DFT results

With PET-MAD-S 1.6 (machine-learned potential), we obtain for Hf2AlSi2 [Immm] (remark: without LO-TO splitting) a highest zone-center phonon of 454 cm⁻¹.
Calculations on Au3NbTe4 [P-43m, cubic] (biaxially strained by -3% in the (110) plane) with PET-MAD-S 1.6+D3(BJ) (machine-learned potential) yield a volume of 28.4 Å³ per atom.
With r2SCAN meta-GGA, we obtain for A-type Y2O3 [P-3m1, trigonal] a highest zone-centre vibration of the computed cell of 503.0 cm⁻¹.
With TM, we obtain for ScTa5 [P-62m] a density of states within about 0.2 eV of the Fermi level of 1.208 states/eV per atom.
Calculations on SrLa2ZnO5 [I4/mcm] with SevenNet-l3i5 (machine-learned potential) yield a bulk modulus of 102 GPa.
As measured, unstrained LaNbO4 (monoclinic fergusonite, C2/c) has a band gap of 4.35 eV (powder, UV-vis diffuse reflectance). Calculations on fergusonite LaNbO4 [C2/c] (-1.6% uniaxial strain along [001]) with HSE06 hybrid DFT yield a calculated smallest direct gap of 5.397 eV.
Calculations on IrSi [P4/nmm, tetragonal] with SCAN yield a density of states within about 0.2 eV of the Fermi level of 0.529 states/eV per atom and a mean Fermi velocity of 5.793 10⁵ m/s.
Calculations on SrMgZrPt2 [I-4m2, tetragonal] with DFT-LDA yield a density of states within about 0.2 eV of the Fermi level of 0.794 states/eV per atom.
With HSE06 hybrid DFT, we obtain for Na2CaHfTe4 [P2/m, monoclinic] (biaxially strained by -2.4% in the (001) plane) a calculated smallest direct gap of 0.662 eV, an energy relative to the unstrained cell of 7.913 meV/atom and a mean in-plane stress, positive in tension of -1.776 GPa.
Calculations on GaAl3P3Sb [Pmm2] with PET-OMAD-S (machine-learned potential) yield an elastic Debye temperature of 382.9 K.
Calculations on In4PBiSb2 [R3m, rhombohedral] with DFT (PBEsol) (remark: without LO-TO splitting) yield a highest zone-center phonon of 289 cm⁻¹.
Calculations on Xe [Pm-3n] with rVV10 yield a volume of 57.6 Å³ per atom.